Computed values

SOGGA run on NiAs-type PtSn finished: volume = 20 Å³ per atom; vs expt.: volume = 19.81 Å³/atom (diffraction)
DFT (PBEsol) run on WNb5 [Cmmm] finished: volume = 17 Å³ per atom
r2SCAN meta-GGA run on ZnAlPS [No. 160] finished: volume = 20 Å³ per atom
r2SCAN meta-GGA run on CsZn₄P₂As [No. 123] finished: volume = 22 Å³ per atom
HSE06 hybrid DFT run on BaSe₂S [No. 113] finished: volume = 28 Å³ per atom
rMS-RPBEl run on TaSb₄ [No. 15] finished: volume = 28 Å³ per atom
PBEsol+D4+SOC run on Mg₂Al₂S₂Se₃ [No. 164] finished: volume = 21 Å³ per atom
DFT-LDA run on Mg₂CdSe₂Te [No. 36] (remark: doubtful: the cell isn't fully relaxed) finished: volume = 28 Å³ per atom
r2SCAN meta-GGA run on Hf3Ru2Cu [P4/mmm] finished: volume = 17 Å³ per atom
PET-OMAD-S (machine-learned potential) run on LiPN₂ [No. 122] finished: volume = 9 Å³ per atom; vs expt.: volume = 9.31 Å³/atom (diffraction)
r2SCAN meta-GGA run on Zr₅Hg [No. 123] finished: volume = 23 Å³ per atom
PET-OMAD-S (machine-learned potential) run on tungstia (WO₃) [No. 129], biaxially strained by -1.2% in the (100) plane finished: volume = 14 Å³ per atom; vs expt.: unstrained WO3 (P4/nmm): volume = 13.83 Å³/atom (diffraction)